C3H5N3S (P21/c): calculated and measured properties

Volume: lab: 11.26 Å³/atom (150 K, diffraction) | calculated: r2SCAN+rVV10 10.83 Å³/atom